{"compound": "RbAlSbH", "space_group": "R3m, rhombohedral", "system": "(11-20) surface plane, 13.1 Å thick film", "method": "r2SCAN", "IP [eV]": 3.8}
{"compound": "BiFeAl2O6", "space_group": "R3, rhombohedral", "system": "neutral Va_{O} (4-fold site), supercell size: 40 atoms", "method": "HSE06", "remark": "not the ground state", "theoretical energy of the lowest unoccupied state relative to the highest occupied state [eV]": 0.380, "M_tot per cell [Bohr magnetons]": 18, "largest atomic spin magnetic moment [Bohr magnetons]": 4.158}
{"compound": "magnesium acetylide (MgC2)", "space_group": "P42/mnm, tetragonal", "system": "S_{Mg}, substitution level 1/16", "method": "HSE06", "a [Å]": 3.942, "lattice parameter c [Å]": 4.900, "mean distance between the dopant and its 2 nearest neighbours [Å]": 2.066, "atomic volume change ΔΩ/Ω0 [%]": -0.288}
{"compound": "Sr2Pd6Ga", "space_group": "C2/m", "method": "HISS", "atomic volume [Å³ per atom]": 19}
{"compound": "Cd2P3I", "space_group": "C2/c, monoclinic", "method": "HSE06", "theoretical energy band gap [eV]": 1.8, "observed": "band gap = 1.74 eV (powder)"}
{"compound": "Zr4Pt2Pd2Al3Ga", "space_group": "Imm2", "method": "r2SCAN", "density of states within about 0.4 eV of the Fermi energy [states/eV per atom]": 0.599, "E_mix (ref. Zr2PtPdGa2 and Zr2PtPdAl2, both P-6m2) [meV/atom]": 1.772}
{"compound": "MgZr2Sn", "space_group": "I4/mmm", "system": "(100) surface, 8.6 Å film", "method": "r2SCAN+D3(BJ)-ATM+SOC", "density of states within about 0.2 eV of the Fermi energy [states/eV per atom]": 0.852}
{"compound": "Mn2Co4Ga2C", "space_group": "I4/mmm", "method": "HSE06", "remark": "doubtful: it includes the strain energy of another functional's geometry", "formation energy from the elements [eV per atom]": 0.0}
{"compound": "gallium arsenide (GaAs)", "space_group": "P42/mnm, tetragonal", "system": "Ge_{As}, substitution level 1/16", "method": "vdW-DF-C09", "remark": "doubtful: it includes the strain energy of another functional's geometry", "ΔE_sub [eV]": 1.1}
{"compound": "NbVC", "space_group": "Pnma, orthorhombic", "system": "(100) surface plane, 15.7 Å thick film", "method": "PBEsol", "work function Φ [eV]": 3.4}
{"compound": "Mg4IrCu", "space_group": "P4/mmm, tetragonal", "method": "r2SCAN", "a [Å]": 3.208, "lattice parameter c [Å]": 9.899}
{"compound": "Ba8Mg", "space_group": "I4/mmm, tetragonal", "system": "(110) surface plane, 10.1 Å thick film", "method": "r2SCAN", "theoretical energy band gap [eV]": 0.0}